Formula	Symmetry	System	Method	Result	expt.
Al3PAs2	I-4m2	S substituting for P, 1 in 5	GGA-PBEsol	calculated largest spacing between adjacent energy levels near the Fermi level 1.350 eV; calculated electronic gap between occupied and empty levels 0.000 eV	-
MgZnAl$_4$O$_8$	F-43m	-	PBE0@PBE	calculated largest spacing between adjacent energy levels near the Fermi level 7.136 eV; calculated electronic gap between occupied and empty levels 7.136 eV	-
PbSi5C6	P3m1	-	revPBE	calculated largest spacing between adjacent energy levels near the Fermi level 0.230 eV; calculated electronic gap between occupied and empty levels 0.230 eV	-
Li$_2$O	R-3m	N dopant on an O site (N$_{O}$), biaxial ε$_∥$ = +2% on (111), 25% N	r2SCANh	calculated largest spacing between adjacent energy levels near the Fermi level 4.126 eV; calculated electronic gap between occupied and empty levels 0.000 eV; total magnetic moment per cell 1 μ_B; maximum local spin moment 0.574 μ_B	undoped Li2O (Fm-3m): band gap = 8.0 eV (single crystal)
chalcopyrite ZnGeAs$_2$	I-42d	Se dopant on an As site (Se$_{As}$), 1 of 16 replaced	r²SCAN	calculated largest spacing between adjacent energy levels near the Fermi level 0.232 eV; calculated electronic gap between occupied and empty levels 0.000 eV	undoped ZnGeAs2 (chalcopyrite, I-42d): band gap = 1.15 eV (300 K)
Bi$_2$Sb$_2$Se$_3$Te$_3$	-	sheet	HSEsol	calculated largest spacing between adjacent energy levels near the Fermi level 1.245 eV; calculated electronic gap between occupied and empty levels 1.245 eV	-
Ge$_2$SiN$_4$	Cc	neutral Ge antisite on the Si site (Ge$_{Si}$), 28 atoms per supercell	HSE06@PBE	calculated largest spacing between adjacent energy levels near the Fermi level 4.069 eV; calculated electronic gap between occupied and empty levels 4.069 eV	-
pseudocubic CdIn$_2$Se$_4$	-	Au dopant on a Cd site (Au$_{Cd}$), 1 of 4 replaced	GGA-PBE	calculated largest spacing between adjacent energy levels near the Fermi level 0.517 eV; calculated electronic gap between occupied and empty levels 0.000 eV	undoped CdIn2Se4 (P-42m): band gap = 1.55 eV (photocurrent spectral response in a photoelectrochemical cell)
InGa$_2$AlO$_6$	R3	-	HSE06@PBE	calculated largest spacing between adjacent energy levels near the Fermi level 4.321 eV; calculated electronic gap between occupied and empty levels 4.321 eV	-
MoWO6	P4mm	-	r²SCAN	calculated largest spacing between adjacent energy levels near the Fermi level 0.484 eV; calculated electronic gap between occupied and empty levels 0.484 eV	-
WMo3S8	Pmm2	P substituting for S (site 1 of 4), 1 in 16	r2SCAN+D3(BJ)	calculated largest spacing between adjacent energy levels near the Fermi level 0.435 eV; calculated electronic gap between occupied and empty levels 0.000 eV	-
InGaAlN$_3$	Imm2	neutral N-site vacancy (V$_{N}$) (next to 2 Ga and 2 In), 30 atoms per supercell	GGA-PBE	calculated largest spacing between adjacent energy levels near the Fermi level 2.064 eV; calculated electronic gap between occupied and empty levels 0.000 eV	-
WMoS$_3$Se	P3m1	neutral S antisite on the Se site (S$_{Se}$), 24 atoms per supercell	r2SCAN+rVV10	calculated largest spacing between adjacent energy levels near the Fermi level 0.992 eV; calculated electronic gap between occupied and empty levels 0.992 eV	-
In$_2$AlP$_2$Sb	I-4m2	-	HSE06+D3(BJ)	calculated largest spacing between adjacent energy levels near the Fermi level 1.233 eV; calculated electronic gap between occupied and empty levels 1.233 eV	-
B-Ta$_2$O$_5$	-	neutral O interstitial (O$_{i}$), 28 atoms per supercell	LDA	calculated largest spacing between adjacent energy levels near the Fermi level 2.784 eV; calculated electronic gap between occupied and empty levels 2.784 eV	undoped Ta2O5 (phase not stated): band gap = 4.2 eV (300 K)
ScBi2AlO6	R3	neutral Al vacancy, 40-atom cell	r2SCANh	calculated largest spacing between adjacent energy levels near the Fermi level 2.491 eV; calculated electronic gap between occupied and empty levels 0.000 eV; maximum local spin moment 0.057 μ_B	-
GeSiO$_4$	I4$_1$md	Sb dopant on a Ge site (Sb$_{Ge}$), 1 of 6 replaced	GGA-PBEsol	calculated largest spacing between adjacent energy levels near the Fermi level 2.080 eV; calculated electronic gap between occupied and empty levels 0.000 eV	-
CdZn$_5$S$_6$	R3m	Al dopant on a Zn site (Al$_{Zn}$) (site 4 of 5), 5% Al doping	PBE+D3(BJ)	calculated largest spacing between adjacent energy levels near the Fermi level 1.644 eV; calculated electronic gap between occupied and empty levels 0.000 eV	-
CdZnSeTe	P3m1	-	LDA	calculated largest spacing between adjacent energy levels near the Fermi level 0.729 eV; calculated electronic gap between occupied and empty levels 0.729 eV	-
In2AlGaO6	R3	neutral Ga-on-In antisite (site 2 of 2), 40-atom cell	GGA-PBEsol	calculated largest spacing between adjacent energy levels near the Fermi level 2.125 eV; calculated electronic gap between occupied and empty levels 2.125 eV	-
SiGe	Pmma	under -1.2% of biaxial strain in the (100) plane ({110} on the underlying cubic axes)	PBE0@PBE	calculated largest spacing between adjacent energy levels near the Fermi level 1.478 eV; calculated electronic gap between occupied and empty levels 1.478 eV	Si0.5Ge0.5 (alloy, amorphous): optical gap = 1.43 eV (film, hydrogenated a-Si,Ge:H, about 50 at.% Ge, magnetron sputtered, Tauc plot)
Zr$_3$Hf$_3$N$_8$	Imm2	-	GGA-PBE	calculated largest spacing between adjacent energy levels near the Fermi level 0.743 eV; calculated electronic gap between occupied and empty levels 0.743 eV	-
Hf3ZrO8	P1	-	HSE06@PBE	calculated largest spacing between adjacent energy levels near the Fermi level 6.052 eV; calculated electronic gap between occupied and empty levels 6.052 eV	-
BaSrTi$_2$O$_6$	R3m	Bi dopant on a Ti site (Bi$_{Ti}$) (site 2 of 2), 1 of 8 replaced	r2SCAN+rVV10	calculated largest spacing between adjacent energy levels near the Fermi level 0.992 eV; calculated electronic gap between occupied and empty levels 0.000 eV	Ba0.5Sr0.5TiO3 (alloy, Pm-3m): optical gap = 3.05 eV (film, spin-coated at 5500 rpm on Si(100), annealed 850 C, reflectance Tauc plot)
c-Si	-	-	HSE03	calculated largest spacing between adjacent energy levels near the Fermi level 1.102 eV; calculated electronic gap between occupied and empty levels 1.102 eV	band gap = 1.12 eV (adamantine, 300 K)
GeSi$_3$O$_8$	P2/m	neutral O-site vacancy (V$_{O}$) (site 4 of 4), 48 atoms per supercell	HSE06@PBE	calculated largest spacing between adjacent energy levels near the Fermi level 3.681 eV; calculated electronic gap between occupied and empty levels 3.681 eV	-
Zn$_2$GaAl$_3$O$_8$	R-3m	-	HSE06@PBE	calculated largest spacing between adjacent energy levels near the Fermi level 5.478 eV; calculated electronic gap between occupied and empty levels 5.478 eV	-
marcasite-type RuAs$_2$	Pnnm	-	HSE	calculated largest spacing between adjacent energy levels near the Fermi level 1.042 eV; calculated electronic gap between occupied and empty levels 1.042 eV	optical gap = 0.8 eV (300 K, direct, approximate)
GaAlTe$_2$	-	sheet, -0.8% in-plane biaxial strain	HSEsol	calculated largest spacing between adjacent energy levels near the Fermi level 2.449 eV; calculated electronic gap between occupied and empty levels 2.449 eV	-
Sn$_4$S$_5$Se$_3$	Cm	neutral S antisite on the Se site (S$_{Se}$) (site 2 of 2), 24 atoms per supercell	PBE0@PBE	calculated largest spacing between adjacent energy levels near the Fermi level 2.034 eV; calculated electronic gap between occupied and empty levels 2.034 eV	undoped SnS1.25Se0.75 (alloy, P-3m1): optical gap = 1.71 eV (300 K, piezoreflectance)
HfZrTi$_2$O$_8$	Cm	neutral O-site vacancy (V$_{O}$) (site 2 of 8), 36 atoms per supercell	r2SCAN+D3(BJ)-ATM	calculated largest spacing between adjacent energy levels near the Fermi level 2.812 eV; calculated electronic gap between occupied and empty levels 0.357 eV	-
B$_2$NP	P3m1	-	rSCAN	calculated largest spacing between adjacent energy levels near the Fermi level 0.520 eV; calculated electronic gap between occupied and empty levels 0.520 eV	-